First-principles data

crystal  space group  case  observed  theory  remark  result
berndtite (SnS$_2$)  P$\bar{3}$m1, trigonal  -  a = 3.62, c = 5.85 Å (CdI2 type), density 4.5 g/cm³ (hexagonal)  PBE+D3(BJ)  -  a-axis lattice constant 3.669 Å; c 5.806 Å; ρ 4.484 g/cm³; avg. NN distance r$_{NN}$ 2.583 Å; closest interatomic contact involving tin 2.583 Å
KLaHfNbO$_6$  F$\bar{4}$3m, cubic  2.5 GPa  -  DFT (PBEsol)  -  density of electronic states g(E) within roughly 0.2 eV on either side of the Fermi level 0.246 states/eV per atom
Sr3Nb2S7  C2/m  -  -  PET-OMat-S (machine-learned potential)  -  volume 24 Å^3/atom
YbC6  P63/mmc  -1.5% biaxial strain in the (0001) plane  unstrained YbC6 (stage-1 graphite intercalation compound, P63/mmc): highest zone-centre phonon 1515 cm⁻¹ (300 K, micro-Raman)  DFT (PBEsol)  without LO-TO splitting  ω$_{max}$(Γ) 1584 cm-1
MoP  P-6m2  -1% biaxial strain in the (10-10) plane  -  PET-OMAD-S (machine-learned potential)  -  lowest zone-center optical phonon frequency (negative if imaginary) 404.5 cm-1
Mg$_2$Hg$_4$S$_5$Se  P3m1, trigonal  -  -  PET-OMat-S (machine-learned potential)  -  lowest zone-center optical phonon frequency (negative if imaginary) 19.84 cm-1
rutile HfO$_2$  -  relaxed from the rutile structure  -  PET-OMAD-S (machine-learned potential)  -  ΔE relative to Pa$\bar{3}$ -94.61 meV atom⁻¹
La4Ni3O8  I4/mmm  -  a = 3.971, c = 26.106 Å (diffraction)  DFT (PBE)  -  a-axis lattice constant 3.969 Å; c 26.32 Å; ρ 6.885 g/cm³; avg. NN distance r$_{NN}$ 2.159 Å; shortest bond length from La to its first coordination sphere 2.364 Å; longest La–X distance (X = first-shell neighbor) 2.639 Å
Zr-Mn compound ZrMn$_2$  Fd$\bar{3}$m, cubic  in the unit cell of ZrV$_2$  -  DFT (PBE)  -  avg. NN distance r$_{NN}$ 2.751 Å; average distance from the Mn site to its 6 nearest neighbors 2.601 Å
Ti$_3$Co$_3$Ge$_2$Si  P$\bar{6}$, hexagonal  -  -  RPBE  -  density of electronic states g(E) within roughly 0.2 eV on either side of the Fermi level 0.755 states/eV per atom
Ge$_7$Si$_5$  Cm, monoclinic  biaxially strained by -1.2% in the (001) plane  -  DFT (PBEsol)  -  theoretical minimum direct band gap 0.519 eV
HgCdSeTe  P4/mmm, tetragonal  -  -  DFT (r2SCAN)  doubtful: it includes the strain energy of another functional's geometry  E$_{form}$ -0.3 eV/atom
Y$_3$Sc$_4$GaN$_8$ (yttrium scandium gallium nitride)  Pmmm, orthorhombic  -  -  PET-OMat-S (machine-learned potential)  without LO-TO splitting  ω$_{max}$(Γ) 655 cm-1
WMoSe$_3$Te  P3m1, trigonal  under uniaxial strain of -1.5% in the [11$\bar{2}$0] direction  -  DFT (LDA)  -  hole effective mass (harmonic mean over directions) 1.224 m0
YScInN$_3$ (yttrium scandium indium nitride)  I4mm, tetragonal  biaxially strained by -1% in the (100) plane  -  MACE-MPA-0 (machine-learned potential)  -  E$_{strain}$ 2.643 meV atom⁻¹; average in-plane normal stress (+ tensile, − compressive) -3.287 GPa
Mg$_3$ZnO$_4$ (magnesium zinc oxide)  P4/mmm, tetragonal  -  -  PBE0+D3(BJ)-ATM  -  theoretical minimum direct band gap 6.057 eV
ScAlIn2O6  R3  +1.2% biaxial strain in the (10-10) plane  -  DFT (r2SCAN)  -  c 14.18 Å; ρ 5.768 g/cm³; avg. NN distance r$_{NN}$ 1.992 Å; shortest bond length from Sc to its first coordination sphere 2.051 Å; longest Sc–X distance (X = first-shell neighbor) 2.239 Å; strain perpendicular to the (10$\bar{1}$0) plane -0.917 %
ZnO (zinc oxide)  -  -  formation enthalpy -351 kJ/mol (hexagonal, 298 K)  PBE+D3(BJ)  -  E$_{form}$ -1.5 eV/atom
Zr$_2$WMoN$_4$ (zirconium tungsten molybdenum nitride)  Cm, monoclinic  -  -  PET-OMAD-S (machine-learned potential)  -  E$_{form}$ -1.0 eV/atom
monoclinic LaScTa2O8  P2  -  -  SevenNet-l3i5 (machine-learned potential)  -  lowest zone-center optical phonon frequency (negative if imaginary) 71.35 cm-1
Cr$_3$Fe$_3$Ni$_2$C$_2$ (chromium iron nickel carbide)  P$\bar{4}$m2, tetragonal  under uniaxial strain of +0.8% in the [110] direction  -  PET-OMat-S (machine-learned potential)  -  volume 11 Å^3/atom
spinel CoFe$_2$O$_4$  -  -  -  DFT (PBE)  -  density of electronic states g(E) within roughly 0.4 eV on either side of the Fermi level 0.825 states/eV per atom; spin polarization near the Fermi level -13.46 %; max. atomic spin moment m$_s$ 3.419 μB
CuP$_2$BiSe$_6$  P$\bar{3}$1c, trigonal  under uniaxial strain of -1.5% in the [11$\bar{2}$0] direction  unstrained CuP2BiSe6 (P-31c): band gap 1.2 eV (powder, 295 K, diffuse reflectance)  revPBE+D3  -  theoretical minimum direct band gap 0.547 eV
BiSbSe$_2$Te  -  2D slab, under an in-plane biaxial strain of -1%  -  PBE0@PBE  -  theoretical minimum direct band gap 2.178 eV
Bi$_2$Te$_2$Se  -  2D slab  -  DFT (r2SCAN)  -  hole effective mass (harmonic mean over directions) 0.352 m0
WMoSe4  P-6m2  +2.4% biaxial strain in the (0001) plane, other dimensions held  Mo0.5W0.5Se2 (monolayer, P63/mmc): optical gap 1.65 eV (monolayer, 12 K, photoluminescence)  hybrid DFT (HSE06)  -  theoretical band gap E$_g$ 1.2 eV
Cu$_5$Cl$_3$Br$_2$  Immm, orthorhombic  -  -  GFN1-xTB (tight binding)  doubtful  hole effective mass (harmonic mean over directions) 2.658 m0
cubic Cs$_3$Sb  Fm$\bar{3}$m, cubic  -3% axial strain along [110] at fixed cross-section  -  DFT (PBE)  doubtful  hole effective mass (harmonic mean over directions) 0.726 m0
Ti3CN2  I4/mmm  -  -  DFT (PBEsol)  -  E$_{form}$ -1.6 eV/atom
tetragonal SrSnO$_3$  I4/mcm, tetragonal  -  -  DFT (PBE)  -  electron band mass 0.29 m0
Pb$_2$ZrTiO$_6$ (lead zirconium titanium oxide)  P4/mmm, tetragonal  -  -  MACE-MPA-0 (machine-learned potential)  -  volume 14 Å^3/atom
K3NaCrCl6  R-3m  at 8 GPa  -  DFT (LDA)  -  density of electronic states g(E) within roughly 0.4 eV on either side of the Fermi level 0.204 states/eV per atom; spin polarization near the Fermi level 99.86 %; max. atomic spin moment m$_s$ 3.343 μB